Computed values

* samarium oxide (C2/m, monoclinic): DFT (r2SCAN) bulk modulus 143 GPa [experiment: bulk modulus 153 GPa (powder, pressure-volume equation of state)]